{"compound": "Cs2PdF3Cl", "space_group": "Amm2", "method": "PET-MAD-S 1.6 (machine-learned potential)", "enthalpy of formation [eV per atom]": -2.2}
{"compound": "GaAl₂P₃", "space_group": "No. 119", "method": "LDA", "calculated direct band gap [eV]": 1.716}
{"compound": "Hf₃NbRh₂", "space_group": "No. 123", "method": "rev-vdW-DF2", "atomic volume [A^3/atom]": 18}
{"compound": "ordered Cs₀.₂₅Rb₀.₅Li₀.₂₅F", "space_group": "No. 44", "method": "PET-MAD-S 1.6 (machine-learned potential)", "remark": "without LO-TO splitting", "top zone-centre optical mode [cm-1]": 374}
{"compound": "ZnTa2O6", "space_group": "P42/mnm", "system": "+3% uniaxial strain along [001]", "method": "MACE-MPA-0 (machine-learned potential)", "atomic volume [A^3/atom]": 12, "experimental value": "unstrained ZnTa2O6 (Pbcn): volume 11.32 Å³/atom (diffraction)"}
{"compound": "In₆AsP₂Sb₃", "space_group": "No. 12", "method": "r²SCAN", "mean density of states in a window of roughly ±0.4 eV centred on EF [states/eV per atom]": 0.437}
{"compound": "Li2ThSnSe4", "space_group": "P2/m", "system": "-2% biaxial strain in the (001) plane", "method": "r²SCAN", "energy difference ΔE with respect to the unstrained lattice [meV atom⁻¹]": 4.910, "average in-plane normal stress (+ tensile, − compressive) [GPa]": -1.611}
{"compound": "MgHgBeS₃", "space_group": "No. 44", "system": "-4.5% isotropic strain within the (001) plane", "method": "r2SCAN+rVV10", "energy difference ΔE with respect to the unstrained lattice [meV atom⁻¹]": 22.34, "average in-plane normal stress (+ tensile, − compressive) [GPa]": -4.089}
{"compound": "Ca2AlSbO6", "space_group": "C2/m", "method": "r²SCAN", "enthalpy of formation [eV per atom]": -2.8}
{"compound": "monoclinic AgCNS", "system": "sheared by +4.5% between the [010] and [100] axes", "method": "GAM", "calculated energy gap [eV]": 2.8, "experimental value": "AgCNS (C2/c): band gap 3.4 eV (powder, nanostructure, diffuse reflectance)"}
{"compound": "Mo3S4Se2", "space_group": "P3m1", "system": "on the lattice of Zr3S4Se2", "method": "rVV10", "remark": "doubtful: two programs disagree under rVV10", "magnetic moment [μB per atom]": 0.7}
{"compound": "LaAgMgAl₄", "space_group": "No. 123", "method": "HSE12s", "mean density of states in a window of roughly ±0.2 eV centred on EF [states/eV per atom]": 0.371, "modulus of rigidity (Hill average) [GPa]": 43.57, "Young's modulus (Voigt–Reuss–Hill average) [GPa]": 106.6, "elastic stiffness c11 [GPa]": 132.6, "elastic stiffness c12 [GPa]": 11.64, "elastic stiffness c13 [GPa]": 36.57}
{"compound": "AgAu₂TeSe₃Br", "space_group": "No. 8", "method": "GGA-PBEsol", "directionally averaged hole effective mass (harmonic mean) [m₀]": 0.309, "maximum zone-centre phonon frequency ω_max of the modelled cell [cm-1]": 217.3, "ΔE_mix vs. R3m Ag₃TeSe₃Br and R3m Au₃TeSe₃Br [meV atom⁻¹]": -6.116}
{"compound": "tellurobismuthite (Bi₂Te₃)", "method": "HSE06+D3(BJ)", "atomic volume [A^3/atom]": 32, "experimental value": "volume 33.87 Å³/atom (diffraction)"}
{"compound": "Hg3Cd5S5Se3", "space_group": "P3m1", "method": "r²SCAN", "remark": "doubtful: the gap is so narrow that the bands may be inverted", "electron effective mass m* [m₀]": 0.05}
{"compound": "ordered In₀.₂₅Ga₀.₅Al₀.₂₅Sb", "space_group": "No. 8", "method": "r2SCAN+rVV10", "directionally averaged hole effective mass (harmonic mean) [m₀]": 0.088}
{"compound": "CaSnWO₆", "space_group": "No. 149", "method": "GGA-PBEsol", "bulk modulus B0 [GPa]": 101}
{"compound": "Ti3Co", "space_group": "Immm", "method": "r²SCAN", "crystallographic density Dx [g cm⁻³]": 5.691, "average nearest-neighbor distance [angstrom]": 2.559, "lattice parameter a [angstrom]": 3.068, "cell parameter along the b axis [angstrom]": 4.366, "cell parameter along the c axis [angstrom]": 8.823, "avg. NN distance at the Co site (8 neighbors) [angstrom]": 2.595}
{"compound": "ordered Hg₀.₄Zn₀.₆S₀.₂Se₀.₈", "space_group": "No. 160", "method": "GGA-PBEsol", "frequency of the lowest Γ-point optical mode (negative values denote imaginary frequencies) [cm-1]": 18.28}
{"compound": "NbRuCo2", "space_group": "P4/mmm", "system": "+1.5% shear strain between [001] and [110]", "method": "r²SCAN", "mean density of states in a window of roughly ±0.2 eV centred on EF [states/eV per atom]": 0.905, "Fermi velocity averaged over the Fermi surface [10⁵ m/s]": 3.548, "energy difference ΔE with respect to the unstrained lattice [meV atom⁻¹]": 1.559, "stress in shear [GPa]": 2.653}
{"compound": "Ta2ZrMoP4", "space_group": "P3m1", "method": "PET-MAD-S 1.6 (machine-learned potential)", "atomic volume [A^3/atom]": 16}
{"compound": "Pd₆CuAu₂Zn₃", "space_group": "No. 65", "method": "HSE", "mean density of states in a window of roughly ±0.4 eV centred on EF [states/eV per atom]": 0.193}
{"compound": "Rh₂Cu₃", "space_group": "No. 139", "method": "LDA", "remark": "doubtful: it includes the strain energy of another functional's geometry", "enthalpy of formation [eV per atom]": 0.1}
{"compound": "VO", "space_group": "No. 189", "method": "r²SCAN", "crystallographic density Dx [g cm⁻³]": 5.703, "average nearest-neighbor distance [angstrom]": 1.952, "lattice parameter a [angstrom]": 4.822, "cell parameter along the c axis [angstrom]": 2.904, "mean distance between the V site and its first-shell neighbors [angstrom]": 2.040, "experimental value": "VO (cubic, defect NaCl type, Fm-3m): density 5.76 g/cm³"}
{"compound": "CsCl-type RuSi", "space_group": "Pm-3m", "method": "r²SCAN", "maximum zone-centre phonon frequency ω_max of the modelled cell [cm-1]": 320.9, "Poisson's ratio from the Hill-averaged bulk and shear moduli": 0.317, "polycrystalline longitudinal elastic wave velocity vl [km/s]": 7.087, "polycrystalline transverse sound velocity [km/s]": 3.669, "Debye temperature derived from elastic moduli [K]": 528.3}
{"compound": "NbAu", "space_group": "No. 123", "method": "GGA-PBEsol", "remark": "without LO-TO splitting", "top zone-centre optical mode [cm-1]": 183}
{"compound": "Ag₃PS₄", "space_group": "No. 215", "system": "+0.5% isotropic strain within the (111) plane", "method": "r²SCAN", "calculated energy gap [eV]": 0.4, "experimental value": "unstrained Ag3PS4 (Pmn21): band gap 2.43 eV (powder, diffuse reflectance)"}
{"compound": "SrLu2O4", "space_group": "Fd-3m", "method": "r²SCAN", "atomic volume [A^3/atom]": 16}
{"compound": "Ni₅Au", "space_group": "No. 123", "method": "r²SCAN", "magnetic moment [μB per atom]": 0.6}
{"compound": "BaLaCu₂Zn₂", "space_group": "No. 164", "method": "r²SCAN", "crystallographic density Dx [g cm⁻³]": 6.177, "average nearest-neighbor distance [angstrom]": 2.828, "lattice parameter a [angstrom]": 4.486, "cell parameter along the c axis [angstrom]": 8.239, "avg. NN distance at the Cu site (3 neighbors) [angstrom]": 2.590}
{"compound": "Heusler MnPd2Ge", "space_group": "Fm-3m", "method": "HSE", "atomic volume [A^3/atom]": 15}
{"compound": "ZnV₂Ga₄", "space_group": "No. 139", "system": "in the unit cell of MgV₂Ga₄", "method": "HSE", "calculated energy gap [eV]": 0.0}